DFT results

Crystal; Symmetry; System; Theory; Remark; Result; lab value
germanium dioxide; I-4m2; -; DFT-r2SCAN; signs depend on the cell's orientation; "piezoelectric constant e15 -0.22 C/m²; piezoelectric constant e31 -0.06 C/m²"; -
lime (calcium oxide); -; -; DFT-r2SCAN; -; "rms atomic displacement of calcium per Cartesian direction at 0 K 0.044 Å; rms atomic displacement of oxygen per Cartesian direction at 0 K 0.057 Å"; -
BaO16Ta6; Amm2; -; DFT-r2SCAN; has imaginary modes; "clamped-ion dielectric permittivity ε(∞) 5.04; refractive index (RI) 2.24; birefringence 0.275; sub-bandgap reflectance 0.147; electronic polarizability volume 41.3 Å³ per formula unit; highest polar LO phonon frequency 953 cm⁻¹"; -
orthorhombic yttrium orthoferrite; Pnma; evaluated at temperature T = 600 K; r2SCAN+U; -; "third-order anharmonic force in classically sampled thermal configurations as a percent of the harmonic force 20; percentage of the inverse lifetime of heat-carrying phonons due to four-phonon collisions 14; Wigner coherence term as a percentage of total κ_L 26"; -
CrB-type tantalum monoboride; -; -; DFT-r2SCAN; -; "u_rms(Ta) along a at 298 K 0.043 Å; b-axis RMS displacement of Ta at 298 K 0.041 Å; u_rms of Ta along c at 298 K 0.040 Å; u_rms(B) along a at 298 K 0.058 Å; b-axis RMS displacement of B at 298 K 0.063 Å; u_rms of B along c at 298 K 0.059 Å"; -
marcasite ruthenium diphosphide; -; -; DFT-r2SCAN; -; "rms atomic displacement of ruthenium per Cartesian direction at 0 K 0.029 Å; rms atomic displacement of phosphorus per Cartesian direction at 0 K 0.042 Å"; -
MgMoO4; Cmcm; holes; HSE06+SOC; -; "thermoelectric power at room temperature and a carrier density of 1e+18 cm⁻³ 559 μV/K; thermoelectric power at room temperature and a carrier density of 1e+19 cm⁻³ 362 μV/K; thermoelectric power at room temperature and a carrier density of 1e+20 cm⁻³ 179 μV/K; thermoelectric power at room temperature and a carrier density of 1e+21 cm⁻³ 64 μV/K"; -
wurtzite magnesium selenide; P63mc; -; r2SCAN+rVV10; -; "pressure coefficient dω/dp of the highest optical phonon 7.2 cm-1/GPa; −∂ln ν/∂ln V for the topmost phonon mode 1.22; minimum mode Grüneisen parameter for frequencies at or above 50 cm-1 -1.6; bulk modulus of elasticity 51 GPa"; MgSe (Fm-3m): bulk modulus 62.8 GPa (powder, energy-dispersive X-ray diffraction under pressure)
TcSi; P213; -; DFT-r2SCAN; -; "superconducting T_c for a Coulomb pseudopotential of 0.10 4.4 K; superconducting T_c for a Coulomb pseudopotential of 0.16 1.7 K"; -
MgO6TaV; P42nm; -; DFT-r2SCAN; "has imaginary modes; without LO-TO splitting"; maximum zone-center phonon frequency (no LO-TO splitting) 869 cm⁻¹; -
Sc2WO6; P321; at 300 K; DFT-r2SCAN; -; "frequency at 50% cumulative lattice thermal conductivity for 100 nm grains 59 cm⁻¹; frequency at 90% cumulative lattice thermal conductivity for 100 nm grains 224 cm⁻¹"; -
CdSe3Zn2; Cc; electrons; r2SCAN+SOC; -; "thermoelectric power at 900 K and a carrier density of 1e+18 cm⁻³ -370 μV/K; thermoelectric power at 900 K and a carrier density of 1e+19 cm⁻³ -186 μV/K; thermoelectric power at 900 K and a carrier density of 1e+20 cm⁻³ -64 μV/K"; -
MgCd3Se4; P-43m; electrons; HSE06+SOC; -; "thermoelectric power at 600 K and a carrier density of 1e+18 cm⁻³ -338 μV/K; thermoelectric power at 600 K and a carrier density of 1e+19 cm⁻³ -157 μV/K; thermoelectric power at 600 K and a carrier density of 1e+20 cm⁻³ -48 μV/K"; -
AsGa4Sb3; P-43m; -; r2SCAN+SOC; The undoped crystal's own electrons and holes change the coefficient by 10 μV/K or more up to 10¹⁹ per cm³ at 300 K, up to 10¹⁹ at 600 K and up to 10²⁰ at 900 K, and the second set's often at heavier doping and lower temperature too. Those values, of which some even have their sign reversed, hang on the overlap, and on giving electrons and holes the same relaxation time. r2SCAN can close a real gap. HSE06 gives these bands a gap of 0.27 eV; "intrinsic carrier concentration n_i at room temperature 4.3e+18 per cm³; intrinsic carrier concentration n_i at T = 600 K 9.9e+18 per cm³; intrinsic carrier concentration n_i at T = 900 K 1.8e+19 per cm³"; -
Ag2CdGeS4; I-42m; electrons; r2SCAN+SOC; -; "peak relaxation-time-normalized power factor at room temperature 1.6 ×10¹⁰ W/(m K² s); peak relaxation-time-normalized power factor at 600 K 4.3 ×10¹⁰ W/(m K² s); peak relaxation-time-normalized power factor at 900 K 7.8 ×10¹⁰ W/(m K² s)"; -
B6C; R-3m; holes; r2SCAN+SOC; The undoped crystal's own electrons and holes change the coefficient by 10 μV/K or more up to 10²¹ per cm³ at 300 K, up to 10²¹ at 600 K and up to 10²¹ at 900 K, and the second set's often at heavier doping and lower temperature too. Those values hang on the overlap, and on giving electrons and holes the same relaxation time. r2SCAN can close a real gap; "thermoelectric power at 900 K and a carrier density of 1e+18 cm⁻³ 36 μV/K; thermoelectric power at 900 K and a carrier density of 1e+19 cm⁻³ 37 μV/K; thermoelectric power at 900 K and a carrier density of 1e+20 cm⁻³ 42 μV/K; thermoelectric power at 900 K and a carrier density of 1e+21 cm⁻³ 70 μV/K"; -